Computed values

| Formula | Space group | Case | Method | Theoretical E_gap [eV] | experiment |
|---|---|---|---|---|---|
| Nb2Ta2Ba5O15 | P3m1 | - | r²SCAN+rVV10 | 3.3 | - |
| ordered GeS0.5Te0.5 | Pmc2_1 | sheet, N = 2 layers | DFT-HSE06 | 1.2 | - |
| CsRbTe3 | Cmc21 | (110) surface, 20.5 Å film | DFT-HSE06 | 1.5 | - |
| Ni3Pt4Co2 | C2/m | (100)-oriented surface, 12.2 Å thick layer | DFT-r2SCAN | 0.0 | - |
| InGeTe3 | P-31m | sheet, N = 4 layers | rVV10 | 0.2 | - |
| WSiGe | P3_212 | - | DFT-HSE06 | 0.3 | - |
| platinum | - | (111) film, ~9 Å thick | DFT-r2SCAN | 0.0 | - |
| AgHg2GaSe4 | I-42m | - | PBE0-1/3 | 1.7 | - |
| AgCuSi4P6 | Cm | - | SOGGA | 0.0 | - |
| InCa5 | P-1 | - | HISS | 0.0 | - |
| MnFeAs | P-62m | (10-10) surface, 16.1 Å film | DFT-HSE06 | 0.0 | - |
| TaHfSi | I4/mmm | - | DFT-HSE06 | 0.0 | - |
| Au4PdSc | C2/m | - | HSE12s | 0.0 | - |
| V2Ti2HfN5 | I4/mmm | (001)-oriented surface, 10.6 Å thick layer | r²SCAN+SOC | 0.0 | - |
| IrRhZnGa | F-43m | (110) surface, 4.2 Å film | v2-sregTM | 0.0 | - |
| MgMn2F6 | R-3 | - | DFT-HSE06 | 5.0 | - |
| NaCl-type strontium sulfide | - | (001)-oriented surface, 14.9 Å thick layer | DFT-HSE06 | 3.5 | bulk SrS (Fm-3m): band gap = 4.1 eV |
| dizirconium silicide | I4/mmm | (100)-oriented surface, 5.8 Å thick layer | SG4 | 0.0 | bulk Zr2Si (tetragonal, I4/mcm): band gap = 0 eV (metallic, no gap) |
| TlO4Br | Pnma | (001)-oriented surface, 3.8 Å thick layer | DFT-HSE06 | 5.2 | - |
| CrLiGe2O6 | C2/c | (001)-oriented surface, 10.2 Å thick layer | HSE12 | 3.5 | - |
| Fe9Ge | C2/m | (010)-oriented surface, 4.0 Å thick layer | HSE12s | 0.0 | - |
| ordered Ba0.5Sr0.5CuSi | - | (11-20) film, approx. thickness 8 Å, La instead of the outermost Ba | DFT-HSE06 | 0.0 | - |
| TiPtGe2 | Pmc21 | - | r²SCAN+rVV10 | 0.0 | - |
| Mg3S2Se | Immm | (010)-oriented surface, 13.2 Å thick layer | DFT-HSE06 | 3.0 | - |